Calculated properties

Compound  Symmetry  System  measured  Functional  Result
La$_5$CuTi$_2$O$_7$S$_5$  Pmm2  -  La5CuTi2O7S5 (Pnma): volume = 17.51 Å³/atom (diffraction)  r²SCAN  cell volume per atom 18.0 Å^3/atom
Sn3Si  P-1  no spin  -  r²SCAN  ρ$_{calc}$ 5.14 g cm⁻³; energy of cohesion 3.55 eV per atom; total DOS at the Fermi energy 0.046 per eV per atom
Mg$_3$VO$_4$  P2/c  -  -  r²SCAN  bulk modulus B 172 GPa
LaYNi$_2$Te$_5$  P2/m  -  -  r2SCAN+rVV10  total magnetic moment per atom 0.00 Bohr magnetons per atom
RbTlFeCrVO5(PO4)  C2/m  -  -  r2SCAN+U  cell volume per atom 15.5 Å^3/atom
NbMn$_3$Ir$_5$  R3  -  -  LDA, by the generalised Bloch theorem  pitch length of the magnetic spiral calculated with the generalized Bloch theorem 22 Å
Fe$_4$CoBe$_2$Si  I4/mcm  -  -  r²SCAN  total magnetic moment per atom 1.42 Bohr magnetons per atom
MgMnGe$_2$O$_6$  P$\bar{3}$m1  -  -  r2SCAN+U  cell volume per atom 10.7 Å^3/atom
monoclinic CrRuO5  C2/c, monoclinic  -  -  HSE06+D3  calculated min. direct gap 1.53 eV; ρ$_{calc}$ 4.43 g cm⁻³
GaAl$_4$N$_5$  P3m1  -  -  r²SCAN  total magnetic moment per atom 0.00 Bohr magnetons per atom
Ga$_2$SiTe$_5$  C2/m  -  -  r2SCAN+rVV10  cell volume per atom 32.9 Å^3/atom
Ag2Bi4Se7  P-3m1  -  -  r2SCAN+D4  total magnetic moment per atom 0.00 Bohr magnetons per atom